First-principles data

When C₁₆H₈F₆O₆S₂ (space group P1̄) (at 0.5 GPa) is calculated with HSE06+D3, the calculated min. direct gap is 2.681 eV.
We ran DFT-HSE06 on InAlO3 (space group R3c) (-1% biaxial strain in the (10-10) plane) and found that its calculated min. direct gap is 4.149 eV.
We ran DFT-PBEsol on InNbO4 (space group P2/c) (+2% biaxial strain in the (001) plane, other dimensions held) and found that its calculated min. direct gap is 3.216 eV.
We ran HISS+SOC on C₂₆H₂₆Br₂N₂S₃ (space group P1̄) and found that its calculated min. direct gap is 1.700 eV.
We ran rSCAN on AlAuMg₂Te₄ (space group I4̄2m) and found that its calculated min. direct gap is 1.633 eV.
When ordered GaTe₀.₂₅Se₀.₇₅ (space group Cm) ([010] axis strained uniaxially by +0.8%) is calculated with SCAN, the calculated min. direct gap is 0.974 eV.
We ran v2-sregTM on PbGeSi₄N₈ (space group I4̄) (shear strain of +3% between the [100] and [001] directions) and found that its calculated min. direct gap is 2.338 eV.
We ran GLLB-SC on alpha-B2O3 (space group P3121) (-1.5% uniaxial strain along [0001]) and found that its calculated min. direct gap is 11.19 eV.
When ordered AuScTe₀.₂₅Se₁.₇₅ (space group Pm) (constrained to the Au₄In₄TeSe₇ lattice) is calculated with mTASK (remark: doubtful: a control may not isolate what it is meant to, or may not be quite as described), the calculated min. direct gap is 1.958 eV.
We ran GW (G0W0@PBEsol) on Ga₅H₉ (space group I4mm) and found that its calculated min. direct gap is 4.447 eV and its median ħω of optical transitions is 7.431 eV.
When HfMg₂GeO₆ (space group R3) is calculated with MN12-SX, the calculated min. direct gap is 5.928 eV.
We ran M06-HF on ordered In₀.₂Ga₀.₈P₀.₈Sb₀.₂ (space group R3m) and found that its calculated min. direct gap is 5.298 eV.
We ran sX-LDA on ordered Hf₀.₇₅Zr₀.₂₅S₁.₂₅Te₀.₇₅ (space group P3m1) ((0001)-plane biaxial strain: +1.6%) (remark: doubtful: the gap is so narrow that the bands may be crossed or inverted) and found that its calculated min. direct gap is 0.466 eV.
We ran DFT-HSE06 on ordered Cd₀.₁₂₅Zn₀.₈₇₅O (space group P3m1) and found that its calculated min. direct gap is 2.188 eV.
We ran DFT-HSE06 on UCd2O5 (space group C2/c) (+3% biaxial strain in the (001) plane) and found that its calculated min. direct gap is 3.830 eV and its hole eff. mass (directional harmonic avg.) is 2.123 mₑ.
When r-BN (at 3 GPa) is calculated with B3LYP, the calculated min. direct gap is 6.503 eV. Measurements on BN (hexagonal (h-BN), P63/mmc) find a smallest direct gap of 6.45 eV (film, doped, 300 K, photocurrent excitation spectroscopy).
When C₆H₁₀N₂₂O₄ (space group P1̄) is calculated with HSE06+D3(BJ), the calculated min. direct gap is 4.173 eV.
We ran DD-RSH-CAM on C₈H₁₈As₂O₄ (space group C2/m) and found that its calculated min. direct gap is 7.861 eV.
When LiNCO (space group Cmcm) is calculated with DD-PBE0, the calculated min. direct gap is 8.930 eV.
When ScAgS₂O₈ (space group C2/m) is calculated with r2SCAN0, the calculated min. direct gap is 6.298 eV and the median ħω of optical transitions is 14.30 eV.
We ran DFT-HSE06 on BP (space group P6₃/mmc) ((0001)-plane biaxial strain: +1.5%) and found that its calculated min. direct gap is 1.395 eV and its hole eff. mass (directional harmonic avg.) is 0.393 mₑ. Measurements on BP (F-43m) find a smallest direct gap of 4.25 eV (film, photo- and electroreflectance).
When ordered Mg₀.₅Zn₀.₅O (space group I4̄2d) ((001)-plane biaxial strain: -0.75%) is calculated with DFT-PBEsol, the calculated min. direct gap is 1.977 eV. Experiment gives Mg0.5Zn0.5O (alloy, P63mc) a band gap of 4.5 eV (film).
When LaSn2BiO6 (space group R-3) is calculated with PBE0@PBE, the calculated min. direct gap is 3.063 eV.
When 1T-HfS2 (space group P-3m1) is calculated with QSGW, the calculated min. direct gap is 3.220 eV.
We ran GW (G0W0@r2SCAN) on AlGaCdSe₂TeS (space group P1) (constrained to the MgGaAlSe₂TeS lattice) and found that its calculated min. direct gap is 2.739 eV.
We ran GW (G0W0@PBEsol) on ordered Y₃Sc₀.₅In₀.₅N₄ (space group P2/m) ([100] axis strained uniaxially by +1.6%) and found that its calculated min. direct gap is 1.124 eV.
We ran PBE0 on C₁₈H₁₀F₃NO₆S₄ (space group P1̄) (at 1 GPa) and found that its calculated min. direct gap is 2.433 eV.
When ordered Zn₀.₅Cd₀.₅S₀.₂₅Se₀.₅Te₀.₂₅ (space group Amm2) is calculated with B1WC, the calculated min. direct gap is 1.255 eV and the median ħω of optical transitions is 5.876 eV.
When GaAlS₂Te (space group Pmm2) (shear strain of +3% between the [100] and [001] directions) is calculated with rev-vdW-DF2, the calculated min. direct gap is 2.324 eV.
We ran HSE12s on AgY₅Se₈ (space group I4̄) (shear strain of +1.12% between the [001] and [100] directions) and found that its calculated min. direct gap is 2.596 eV and its median ħω of optical transitions is 5.294 eV.
When AlHgNO (space group Pmma) is calculated with DD-PBE0, the calculated min. direct gap is 3.641 eV.
When Ag₅Se₂Cl (space group C2/m) is calculated with PBE0-1/3, the calculated min. direct gap is 3.629 eV.